SnSi2O6 [C222] (P = 2.5 GPa) was studied in DFT-r2SCAN, where its volume equals 15.7 Å³/atom.
Within rev-vdW-DF2, W2SeTe3 [P3m1] is found to have a volume of 24.2 Å³/atom.
cubic SrF2 [Fm-3m] (+1% biaxial strain in the (110) plane) was studied in DFT-r2SCAN, where its volume equals 16.4 Å³/atom. In the lab, unstrained SrF2 (Fm-3m) shows a volume of 15.54 Å³/atom (diffraction).
L12 NbZn3 [Pm-3m] was studied in DFT-PBE, where its volume equals 15.2 Å³/atom. As measured, it has a volume of 15.22 Å³/atom (diffraction).
Within DFT-PBE, MgS2 [R-3m] is found to have a volume of 21.0 Å³/atom.
Within DFT-PBE, SnPbTe2 [R-3m] is found to have a volume of 34.5 Å³/atom.
Within GFN1-xTB (tight binding), CoNiSi2 [Pmn21] is found to have a volume of 12.8 Å³/atom.
Within MACE-MPA-0 (machine-learned potential), Pd3CoSe2Te2 [P3m1] (+1.2% biaxial strain in the (0001) plane) is found to have a volume of 19.8 Å³/atom.
CuBiOTe [P4/nmm] (-1% (001) biaxial strain) was studied in DFT-PBE, where its volume equals 19.9 Å³/atom.
ZrN [P63/mmc] was studied in DFT-r2SCAN, where its volume equals 12.1 Å³/atom. In the lab, ZrN (Fm-3m) shows a volume of 11.99 Å³/atom (diffraction).
Within SevenNet-0 (machine-learned potential), TiSiO4 [F-43m] (initial symmetry F-43m) is found to have a volume of 20.9 Å³/atom.
AlInGa2O6 [R3] was studied in DFT-PBEsol, where its volume equals 10.2 Å³/atom.
LiBaP [P-6m2] was studied in DFT (LDA), where its volume equals 23.9 Å³/atom.
Cs6AuCuO2 [P-6m2] was studied in DFT-PBEsol, where its volume equals 36.6 Å³/atom.
Ca2LaCP [P4mm] (P = 2 GPa) was studied in DFT-r2SCAN, where its volume equals 24.6 Å³/atom.
Within MACE-MPA-0 (machine-learned potential), Fe3Ni3Se8 [C2/m] (-1.5% (001) biaxial strain) is found to have a volume of 16.5 Å³/atom.